Computed values

θ-Al₂O₃ [C2/m] / SevenNet-l3i5 (machine-learned potential) / volume: 9.6 Å³/atom; vs observed: volume = 9.37 Å³/atom (diffraction)